Computed values

DFT-PBEsol predicts that GaTi3N2 (P6_3/mmc, #194) (under 2.5 GPa) has a calculated energy gap of 0.0 eV.
Experiment gives unstrained TiB (Pnma) a volume of 10.67 Å³/atom (diffraction). rVV10 gives B27-TiB (under biaxial strain of +1.2% in the (010) plane) a volume of 11 Å³/atom.
PBEsol+DMFT gives CuLu2O4 (I4/mmm, #139) a largest paramagnetic-state d-shell local moment at long times of 0.234 Bohr magnetons, a maximum instantaneous local moment of a d shell of 0.800 Bohr magnetons and a m*/m_band of 2.098.
DFT (r2SCAN) gives Cr3B4 (Immm, #71) (under 12 GPa) a DOS near EF (about ±0.2 eV) of 0.567 states/eV per atom.
DFT (r2SCAN) gives Mg4Y3Sr (P4/mmm, #123) a DOS near EF (about ±0.2 eV) of 1.065 states/eV per atom, a GH of 21.24 GPa, a Hill Young's modulus EH of 53.38 GPa, a c11 of 81.15 GPa, a c12 of 0.14 GPa and a c13 of 29.46 GPa.
MACE-MPA-0 (machine-learned potential) predicts that Sc4Sb2SiP (P-3m1, #164) has a ΔHf of -0.9 eV atom⁻¹.
DFT-PBEsol predicts that Mn3CuAl4 (Pmmm) (-1.2% biaxial strain in the (001) plane) has a volume of 12 Å³/atom.
hybrid DFT (HSE06) predicts that ZnMg4SeTe4 (Cm, #8) has a calculated minimum direct band gap of 2.865 eV.
EAM (force field) predicts that W5AlTa4 (P4/mmm, #123) (under biaxial strain of +1.2% in the (100) plane) has a strain energy of 4.605 meV/atom and an avg. in-plane stress (+ = tension) of 3.583 GPa.
When unstrained InSe (P63/mmc) is measured, the band gap is 1.28 eV. evGW@r2SCAN predicts that beta-InSe ([0001] axis strained uniaxially by -2%) has a calculated energy gap of 1.3 eV.
DFT-PBEsol gives YZn2SrTe4 (P2/m, #10) a ΔHf of -0.8 eV atom⁻¹.
When unstrained Nb2Sr2O7 (layered perovskite, Cmc21) is measured, the band gap is 3.9 eV. r2SCAN0 gives layered perovskite Nb2Sr2O7 (Cmc2_1, #36) ([100] axis strained uniaxially by -3%) a calculated minimum direct band gap of 5.866 eV.
DFT-PBEsol gives InCuRbF6 (P312, #149) a largest local spin magnetic moment μ_spin of 0.746 Bohr magnetons.
evGW@r2SCAN predicts that C14H4O12 (P-1) has a calculated minimum direct band gap of 5.205 eV.
DFT-PBEsol gives CuCo7Ta3Nb (P3m1, #156) (sheared by +1.5% between the [1-100] and [0001] axes) a net magnetization of 0.2 μB/atom.
r2SCAN-L gives NiOs2W (P4/mmm, #123) a ΔHf of 0.0 eV atom⁻¹.
DFT (r2SCAN) gives MnGa4CuSe8 (R3m, #160) (in the unit cell of CuIn4MnSe8) an avg. NN distance rNN of 2.578 angstrom and a mean first-shell distance ⟨R⟩ for the Ga site of 2.680 angstrom.
DFT (r2SCAN) predicts that Al3PdY4 (Pmm2, #25) has a DOS near EF (about ±0.2 eV) of 0.745 states/eV per atom.
HISS gives VO (I-4m2, #119) a net magnetization of 0.0 μB/atom.
Experimentally, As2S3 (P-1) has a volume of 24.42 Å³/atom (diffraction). r2SCAN+D3(BJ) predicts that As2S3 (P-1, #2) has a volume of 25 Å³/atom.
hybrid DFT (HSE06) gives CdRbSbCl6 (P312, #149) (under biaxial strain of +1.2% in the (0001) plane) a strain component in the direction normal to (0001) of -1.822 %.
optPBE-vdW gives Cs2LiInCl6 (Fm-3m) (on the lattice of Cs2LiFeCl6) a calculated energy gap of 2.8 eV.
RS-DDH predicts that AgPbTeF (P4/nmm) has a calculated energy gap of 1.3 eV.
DFT (r2SCAN) predicts that Sb2RuFeO6 (Cm, #8) ([100] axis strained uniaxially by -3%) has a calculated energy gap of 0.0 eV.